DFT results

We ran BLYP on Li2Mo2O5(SeO3)2 (space group Pmn21) and found that its computed least direct gap is 2.30 eV.

Experiment gives I (Cmce) a band gap of 1.3 eV. We ran DFT (PBE) on orthorhombic iodine (remark: it relaxed far from the starting structure) and found that its computed least direct gap is 1.08 eV.

When cesium silver indium chloride double perovskite (space group Fm-3m) (structure from r2SCAN with the rVV10 vdW correction) is calculated with CAM-B3LYP, the computed least direct gap is 5.14 eV.

We ran DFT (r2SCAN) on CsBiGeS4 (space group P21/c) and found that its computed least direct gap is 2.41 eV.

We ran MS2 on K2AgVS4 (space group Fddd) and found that its computed least direct gap is 1.68 eV.

When NaBaP3O9 (space group P212121) (geometry optimized with r2SCAN) is calculated with HSE06 with spin-orbit coupling, the computed least direct gap is 7.45 eV.

We ran HSE06 with spin-orbit coupling on Rb2AgVS4 (space group Fddd) (structure from r2SCAN with the rVV10 vdW correction) and found that its computed least direct gap is 2.48 eV.

In experiments on LiCdP (F-43m), the band gap is 1.3 eV (half-Heusler). We ran PBE0 on half-Heusler LiCdP and found that its computed least direct gap is 2.02 eV.

When CuGaTe2 (I-42d) is measured, the band gap is 1.24 eV (at about 300 K). When chalcopyrite CuGaTe2 (space group I-42d) (on the r2SCAN+rVV10 structure) is calculated with hybrid DFT (HSE06), the computed least direct gap is 1.39 eV.

In experiments on Ni3V2O8 (Cmce), the band gap is 2.29 eV (Kagome staircase, single crystal, 300 K, optical absorption). We ran optB88-vdW on nickel orthovanadate (space group Cmce) and found that its computed least direct gap is 0.99 eV.

When Ag3PO4 (space group P-43n) (on the r2SCAN structure) is calculated with HSE06 with spin-orbit coupling, the computed least direct gap is 1.88 eV.

In the lab, Sr3Cu2Sc2O5S2 (I4/mmm) shows an optical gap of 3.1 eV (at an unstated temperature). When Sr3Cu2Sc2O5S2 (space group I4/mmm) (geometry optimized with r2SCAN) is calculated with B3LYP, the computed least direct gap is 3.50 eV.

Measurements on HgIn2Te4 (I-42m) find a band gap of 0.9 eV (defect stannite, single crystal, 300 K, direct, E perpendicular to c, electroreflectance). When defect stannite HgIn2Te4 is calculated with r2SCAN+D4, the computed least direct gap is 0.89 eV.

In the lab, HgCl2 (Pnma) shows a band gap of 4.4 eV. When mercury(II) chloride (space group Pnma) (structure from r2SCAN with the rVV10 vdW correction) is calculated with an optimally tuned hybrid with spin-orbit coupling, the computed least direct gap is 5.57 eV.

As measured, BaSnS2 (P21/c) has a band gap of 2.4 eV (monoclinic). When BaSnS2 (space group P21/c) (structure from r2SCAN with the rVV10 vdW correction) is calculated with HLE17, the computed least direct gap is 2.58 eV.

Measurements on Ba2YInTe5 (Cmc21) find a band gap of 1.36 eV (powder, diffuse reflectance). When Ba2YInTe5 (space group Cmc21) (structure from r2SCAN with the rVV10 vdW correction) is calculated with PBEsol-1/2, the computed least direct gap is 1.46 eV.

When PbTe (Fm-3m) is measured, the smallest direct gap is 0.32 eV (rocksalt, 300 K, direct). We ran G0W0@r2SCAN, plus r2SCAN's shift by spin-orbit coupling on rocksalt lead telluride (structure from r2SCAN with the rVV10 vdW correction) and found that its computed least direct gap is 0.30 eV.

We ran revPBE on rhombohedral germanium telluride and found that its computed least direct gap is 0.85 eV.

We ran PBE0 on Pb2V2O5(SeO3)2 (space group P-1) and found that its computed least direct gap is 4.61 eV.

As measured, AuTeI (P21/c) has an optical gap of 0.9 eV (approximate value, spectral reflectance). We ran hybrid DFT (HSE06) on AuTeI (space group P21/c) (on the r2SCAN+rVV10 structure) and found that its computed least direct gap is 1.45 eV.

When phosphoric acid (space group P21/c) is calculated with PBE0, the computed least direct gap is 8.62 eV.

We ran an optimally tuned hybrid with spin-orbit coupling on cubic spinel zinc gallate (geometry optimized with r2SCAN) and found that its computed least direct gap is 5.40 eV.

We ran G0W0@HSE06 on KY(TeO3)2 (space group Pnma) (geometry optimized with r2SCAN) and found that its computed least direct gap is 5.63 eV.

In the lab, ZnGa2Se4 (I-4) shows a band gap of 2.2 eV (defect chalcopyrite, 298 K, approximate). We ran QSGW with the vertex on defect chalcopyrite ZnGa2Se4 (space group I-4) (on the r2SCAN structure) and found that its computed least direct gap is 3.07 eV.

We ran PBE+D3 on BaLa2ZnO5 (space group I4/mcm) and found that its computed least direct gap is 3.42 eV.

In experiments on Tl3AsSe3 (R3m), the band gap is 1.3 eV. We ran G0W0@r2SCAN, plus r2SCAN's shift by spin-orbit coupling on thallium arsenic selenide (space group R3m) (structure from r2SCAN with the rVV10 vdW correction) and found that its computed least direct gap is 1.25 eV.

We ran RPBE on iron phosphorus trisulfide (space group C2/m) and found that its computed least direct gap is 0.75 eV.

We ran G0W0@HSE06 on K2Au2SnS4 (space group P-1) (structure from r2SCAN with the rVV10 vdW correction) and found that its computed least direct gap is 3.72 eV.

When NdPO4 (space group P21/c) is calculated with rVV10 (remark: 4f levels left out), the computed least direct gap is 5.65 eV.

We ran revPBE on cotunnite-type CaH2 (space group Pnma) and found that its computed least direct gap is 3.78 eV.

In the lab, BaCuSeF (P4/nmm) shows a band gap of 3.0 eV (P4/nmm, 298 K, bulk, undoped). We ran AM05 on BaCuSeF (space group P4/nmm) and found that its computed least direct gap is 1.36 eV.

We ran hybrid DFT (HSE06) on Ba3Dy2P4S16 (space group Pbcn) (remark: 4f levels left out) and found that its computed least direct gap is 3.47 eV.